HfTi2C3 (hafnium titanium carbide) (space group P-3m1, No. 164), P = 10 GPa
functional: optPBE-vdW
cell volume per atom: 12.6 Å3/atom

Ba4As2BrI (space group R-3m, No. 166)
functional: AM05
electron effective mass m*: 0.47 mₑ

CdPb4S3Se2 (space group R3m, No. 160)
functional: AM05
directionally averaged hole effective mass (harmonic mean): 0.220 mₑ

GeCdZn5Se7 (space group R3m, No. 160)
functional: DFT-PBEsol
electron effective mass m*: 0.16 mₑ

Al3InSe4 (space group Pm-3m)
functional: DFT-HSE06
longitudinal sound speed in the polycrystalline material: 4.517 km/s
isotropic aggregate VS: 2.416 km/s
Debye temperature from elastic wave velocities: 289.1 K

Al4BAs4Sb (space group R3m)
functional: SevenNet-0 (machine-learned potential)
E_form: -0.18 eV atom⁻¹

TlMgBiBr6 (thallium magnesium bismuth bromide) (space group P312, No. 149)
functional: DFT (LDA)
lowest ω_opt(Γ) (< 0 if imaginary): 13.87 1/cm
mean clamped-ion dielectric constant: 4.747
orientationally averaged refractive index in the long-wavelength limit: 2.179

Hg3MgZn3Se7 (mercury magnesium zinc selenide) (space group P1, No. 1)
functional: SOGGA
remark: doubtful: the gap is so narrow that the bands may be inverted
electron effective mass m*: 0.03 mₑ

B2 AlRu, -3% [111] uniaxial strain
functional: r2SCAN-L
density of electronic states g(E) within roughly 0.2 eV on either side of the Fermi level: 0.781 states/eV per atom
Fermi velocity averaged over the Fermi surface: 5.549 10⁵ m/s
free-carrier plasma energy averaged over all directions: 7.786 eV
bare in-plane plasma frequency ωp,ab: 7.740 eV
bare c-axis plasma frequency ωp,c: 7.878 eV
ρ × λ (directional average): 5.607 10⁻¹⁶ Ω m²

InPO4 (space group I4_1/amd, No. 141)
functional: DFT-PBEsol
static k value: 9.7

BaBi2O4 (barium bismuth oxide) (space group R-3m, No. 166)
functional: rVV10
cell volume per atom: 18.4 Å3/atom

zinc-blende CoN, P = 9 GPa
functional: DFT-HSE06
cell volume per atom: 8.9 Å3/atom

Ba2IrH5 (space group I4mm)
functional: vdW-DF-C09
lowest ω_opt(Γ) (< 0 if imaginary): 90.42 1/cm

ferroelectric LiTaO3 (space group R3c)
functional: PET-OMat-S+D3(BJ) (machine-learned potential)
Tr(κL)/3 at room temperature: 7.376 W/m-K
κL perpendicular to c at room temperature: 6.538 W/m-K
c-axis lattice thermal conductivity at room temperature: 9.053 W/m-K
direction-averaged lattice contribution to the thermal conductivity at room temperature with every element isotopically pure: 7.392 W/m-K
experimental value: thermal conductivity = 4.4 W/(m K) (298 K), thermal conductivity = 4.2 W/(m K) (single crystal)

Cs2HgI (space group Cmcm)
functional: DFT-r2SCAN
ρ: 4.348 g/cc
average nearest-neighbor distance ⟨dNN⟩: 3.650 Å
lattice parameter along the a axis: 5.490 Å
cell length b: 30.61 Å
unit-cell parameter c: 5.393 Å
mean distance between the iodine site and the 6 closest atoms: 3.863 Å

TlKGeCl6 (space group F-43m, No. 216)
functional: LDA+SOC
theoretical smallest direct gap: 1.466 eV

Sn3P4 (tin phosphide) (space group P-43m, No. 215)
functional: PET-OMAD-S (machine-learned potential)
E_form: 0.05 eV atom⁻¹

Rb2LuScS4 (space group P-3m1)
functional: DFT-PBEsol
electron effective mass m*: 0.69 mₑ

Be2CdPbSe4 (beryllium cadmium lead selenide) (space group I-4, No. 82)
functional: HISS
remark: without LO-TO splitting
maximum zone-center phonon frequency (no LO-TO splitting): 475 1/cm

Sn3Se2Te (space group P21/m)
functional: DFT-PBEsol
remark: without LO-TO splitting
maximum zone-center phonon frequency (no LO-TO splitting): 149 1/cm

intermetallic Ir2CuPtAl4 (space group C222, No. 21)
functional: DFT-r2SCAN
density of electronic states g(E) within roughly 0.4 eV on either side of the Fermi level: 0.302 states/eV per atom
ω_max(Γ) of the simulation cell: 481.4 1/cm
alloy formation enthalpy from the Cmme parent compounds IrCuAl2 and IrPtAl2: -29.24 meV per atom

ω-WB2
functional: LDA (VWN)
density of electronic states g(E) within roughly 0.4 eV on either side of the Fermi level: 0.274 states/eV per atom

Ta (space group Im-3m), -1.5% biaxial strain in the (111) plane, other dimensions held
functional: DFT (LDA)
density of electronic states g(E) within roughly 0.2 eV on either side of the Fermi level: 1.345 states/eV per atom
Fermi velocity averaged over the Fermi surface: 6.057 10⁵ m/s
free-carrier plasma energy averaged over all directions: 9.259 eV
bare in-plane plasma frequency ωp,ab: 9.255 eV
bare c-axis plasma frequency ωp,c: 9.266 eV
ρ × λ (directional average): 4.038 10⁻¹⁶ Ω m²
experimental value: unstrained Ta (Im-3m): plasma energy = 6.2 eV, plasma energy = 7.2 eV (295 K, Drude fit)

MnCu2SnTe3Se (space group Cm)
functional: DFT-HSE06
remark: doubtful
theoretical VBM–CBM gap: 0.64 eV

Si2CGe (space group P-4m2)
functional: DFT-HSE06
cell volume per atom: 15.0 Å3/atom

BaScGaTe4 (barium scandium gallium telluride) (space group P-42m, No. 111)
functional: DFT-PBEsol
electron effective mass m*: 0.50 mₑ

ZrTa2Rh9 (space group P-3m1), -2% uniaxial strain along [11-20]
functional: DFT-HSE06
cell volume per atom: 14.3 Å3/atom

Y2Sc2AlN5 (yttrium scandium aluminum nitride) (space group Immm, No. 71)
functional: DFT-PBEsol
remark: doubtful: the gap is so narrow that the bands may be inverted
directionally averaged hole effective mass (harmonic mean): 0.381 mₑ

intermetallic Ni4GaAl3 (space group P4/mmm, No. 123)
functional: DFT-PBEsol
bulk modulus: 175 GPa

intermetallic Zr2PdPt3Al2 (space group P3m1, No. 156)
functional: DFT-PBEsol
cell volume per atom: 16.9 Å3/atom

ScGa4N5 (scandium gallium nitride) (space group I-4m2, No. 119)
functional: MACE-MPA-0 (machine-learned potential)
lowest ω_opt(Γ) (< 0 if imaginary): 99.66 1/cm

intermetallic Ca2NiPd (space group Fm-3m, No. 225)
functional: DFT-r2SCAN
cell volume per atom: 20.6 Å3/atom